Computed values

Crystal; Symmetry; Case; experimental value; Theory; Remark; Result
CsRbLi4BiSb; Pmm2; -; -; PBEsol; -; volume 30.6 Å³ per atom
CuAgZnGeS4; I-4; -; -; PET-MAD-S 1.6 (machine-learned potential); -; volume 20.0 Å³ per atom
SrAuCuSi2; I-4m2; -; -; HSE06; -; "density of states within about 0.2 eV of the Fermi level 0.264 states/eV per atom; shear modulus (Hill average) 52.52 GPa; Young's modulus (Hill average) 132.1 GPa; elastic constant C11 159.9 GPa; elastic constant C12 31.16 GPa; elastic constant C13 68.76 GPa"
NaBaYWO6; F-43m; -; -; HSE06; -; theoretical band gap 3.94 eV
Na2In3Br5; C2/m; -; -; HSE12s; -; theoretical smallest direct gap 2.420 eV
Cu3VS3Se; R3m; +1.5% uniaxial strain parallel to [11-20]; -; PBEsol; -; "lowest optical phonon at the zone centre (negative if imaginary) 88.38 cm⁻¹; mean electronic relative permittivity 7.871; long-wavelength refractive index (mean over directions) 2.805"
Hg4S3Te; P3m1; -; -; Stillinger-Weber (force field); without LO-TO splitting; highest zone-center phonon 342 cm⁻¹
Y4Te3S4; C2/m; -; -; LDA; -; volume 25.8 Å³ per atom
In2Ga3AlSb6; Pmm2; -; -; HSE06; -; theoretical band gap 0.60 eV
LaAu4; I4/mmm; -; -; r2SCAN+SOC; -; theoretical band gap 0.00 eV
HfZr4Cu; P4/mmm; -; -; r2SCAN+SOC; -; density of states within about 0.4 eV of the Fermi level 1.078 states/eV per atom
MgCdZn3Te5; Imm2; -; -; r2SCAN; without LO-TO splitting; highest zone-center phonon 290 cm⁻¹
LaTiTaO6; P-31c; +1% (0001) biaxial strain; -; r2SCAN; -; strain normal to the (0001) plane -1.124 %
spinel MgV2O4; Fd-3m; -0.8% uniaxial strain along [001]; -; LDA; not the ground state; theoretical band gap 0.00 eV
In3Ga2Al2As7; I-4m2; -; -; r2SCAN; -; volume 25.1 Å³ per atom
NaAuP2; Cm; -; -; PBEsol; -; "shear modulus (Hill average) 15.47 GPa; Young's modulus (Hill average) 40.46 GPa; Poisson's ratio (Hill average) 0.307; longitudinal speed of sound in a polycrystal 3.280 km/s; transverse speed of sound in a polycrystal 1.729 km/s; elastic Debye temperature 203.5 K"
MgCd3HgTe5; R3m; -; -; PET-OMat-S+D3(BJ) (machine-learned potential); -; "shear modulus (Hill average) 10.75 GPa; Young's modulus (Hill average) 29.46 GPa; elastic constant C11 56.43 GPa; elastic constant C12 30.96 GPa; elastic constant C13 26.89 GPa; elastic constant C33 59.81 GPa"
Sr4BaZn; P4/mmm; -; -; MACE-MPA-0 (machine-learned potential); -; highest zone-centre vibration of the computed cell 107.4 cm⁻¹
InSbS3; Pmn21; cell parameters taken from BiSbS3; -; PBEsol+D3; doubtful: a control may not isolate what it is meant to, or may not be quite as described; theoretical smallest direct gap 0.752 eV
RbSnTe2F; P21/m; cell parameters taken from RbSnSe2F; -; r2SCAN; -; density of states within about 0.2 eV of the Fermi level 0.151 states/eV per atom
Hf8Rh2AgAu; I4/mmm; -; -; r2SCAN+SOC; -; formation energy -0.47 eV per atom
CrB-type scandium monosilicide; -; at 2.5 gigapascals; -; r2SCAN; -; volume 17.7 Å³ per atom
BaMg3O4; Cmmm; -; -; HSE06+BSE; -; refractive index at 589 nm with excitons 1.999
titanium nitride iodide; P4/nmm; -; -; r2SCAN+D3(BJ); -; lowest optical phonon at the zone centre (negative if imaginary) -64.01 cm⁻¹
D019 Mn3Ge; -; +2.4% (0001) biaxial strain; unstrained Mn3Ge (hexagonal, breathing kagome, P63/mmc): ordered moment 2.2 μB (for Mn, 10 K, polarized neutron diffraction); WC; -; "density of states within about 0.2 eV of the Fermi level 0.971 states/eV per atom; spin polarisation near the Fermi level -16.92 %; largest spin moment on one atom 2.885 μB"
Ti3TaZn2; P-3m1; -; -; r2SCAN; -; volume 16.0 Å³ per atom
KAl2BiO6; R3; at 8 GPa; -; PBEsol; -; volume 10.5 Å³ per atom
TiZrNi2; Amm2; cell parameters taken from ScZrNi2; -; WC; -; theoretical band gap 0.00 eV
PtCu5; P2/m; -; -; r2SCAN; -; "lattice constant a 3.683 Å; lattice constant b 3.663 Å; lattice constant c 5.709 Å; density 11.68 g/cm³; mean distance to the nearest neighbour 2.540 Å; mean distance from Pt to its 12 nearest neighbours 2.601 Å"
B2 NiAl; Pm-3m; -; -; MVS; -; "density of states within about 0.2 eV of the Fermi level 0.407 states/eV per atom; mean Fermi velocity 7.056 10⁵ m/s"
Y2ScInN4; P4/mmm; -1.5% biaxial strain in the (001) plane, other dimensions held; -; BEEF-vdW; -; "energy relative to the unstrained cell 7.988 meV/atom; mean in-plane stress, positive in tension -6.279 GPa"
MgCd2Ti3Ru3Ir3; Imm2; -; -; MACE-MPA-0 (machine-learned potential); -; volume 15.4 Å³ per atom